According to r²SCAN, a (211)-oriented surface of LaCu3O4 (space group Pm-3n) has a surface energy γ of 0.8 J m-2.
At the HSEsol level, ZnWO4 (space group P2/c) shows an average volume per atom of 11 Å³/atom. As measured, ZnWO4 (P2/c) has a volume of 11.03 Å³/atom (diffraction).
According to r²SCAN, P(i) in Zr10Si3Sb3 (space group P-62m) has a binding energy Eb of one inserted P atom of 3.73 eV, a lattice volume expansion due to a single phosphorus interstitial of 8.6 Å^3 and a P-induced change in net cell magnetic moment (one atom added) of 0.00 μ_B.
At the r²SCAN+rVV10 level, potassium metaniobate (space group Amm2) shows an average volume per atom of 13 Å³/atom. As measured, it has a volume of 12.94 Å³/atom (diffraction).
At the r²SCAN level, Ti3AlN (space group Cmcm) shows a rigidity modulus of 110 GPa and a Young modulus of 268 GPa.
At the r²SCAN level, barium selenite (space group P21/m) shows a rigidity modulus of 27 GPa and a Young modulus of 68 GPa.
At the r²SCAN level, KPtAs (space group P63/mmc) shows a bulk modulus K of 54 GPa.
At the r²SCAN level, La15Ni20P20O10Cl (space group I4) (no spin) shows an average volume per atom of 16 Å³/atom.
According to r²SCAN, against HSE06's band edges, Al(i) in In4GeSe4 (space group Pa-3) has a depth ΔE of the deepest defect level from the closer of Ec and Ev of 0.24 eV.
At the G0W0 with spin-orbit coupling level, hexagonal barium metatitanate (space group P63/mmc) shows a theoretical electronic band gap of 3.5 eV. As measured, BaTiO3 (P4mm) has a band gap of 3.2 eV.
At the r²SCAN level, Pd8ZnSb2 (space group R-3c) shows a crystal density of 10.93 g cm⁻³, a signed distance to the hull of all other phases (positive above) of 28 meV per atom, a cohesive energy of 3.98 eV/atom and a total DOS at the Fermi energy of 0.51 per eV per atom.
At the DD-r²SCANH with spin-orbit coupling level, Cd4SeS3 (space group P-43m) shows a theoretical electronic band gap of 2.3 eV.
According to r²SCAN, NaZn4As3 (space group R-3m) has an enthalpy of formation of -0.4 eV/atom.
At the PBE0 level, MgBeTe2 (space group I-42d) shows an enthalpy of formation of -0.7 eV/atom.
At the r²SCAN level, Mn2FeGe5 (space group P-4n2) shows an average volume per atom of 14 Å³/atom.
At the r²SCAN level, TaW2B4 (space group Immm) shows a Wulff shape elongation of 1.09, an equilibrium crystal shape (ECS) flatness of 1.06, an area fraction of the dominant facet family in the Wulff shape of 66 %, a ⟨γ⟩_Wulff of 2.21 J m-2, an E_form (5 nm NP) of -0.327 eV/atom and an equilibrium crystal shape (ECS) sphericity Ψ of 0.90.
According to r²SCAN, a (10-14)-oriented surface of UTaC2 (space group R-3m) has an adsorption energy of intact H2O (r²SCAN) of -0.79 eV.
At the r²SCAN+rVV10 level, a (001)-oriented surface of La(CN2)Cl (space group P21/m) shows a valence band maximum below the vacuum level of 5.9 eV.
At the HSE level, MnZrO3 (space group R-3) shows a net spin moment of 0.0 μB/atom.
At the r²SCAN+rVV10 level, As2Te2S (space group C2/m) shows an enthalpy of formation of 0.0 eV/atom.
According to r²SCANh, La7ScInAl7O24 (space group P1) has a crystal density of 6.37 g cm⁻³ and a signed distance to the hull of all other phases (positive above) of 76 meV per atom.
According to r²SCAN, Sr6HfO8 (space group Fm-3m) has an average volume per atom of 17 Å³/atom.
According to r²SCAN, CaAu5 (space group F-43m) has an average volume per atom of 20 Å³/atom.
At the HSE06+D3 level, HgCdTe2 (space group R3m) shows a theoretical direct band gap of 0.69 eV, a theoretical band gap including spin-orbit coupling of 0.39 eV, a crystal density of 7.05 g cm⁻³ and a signed distance to the hull of all other phases (positive above) of 4 meV per atom.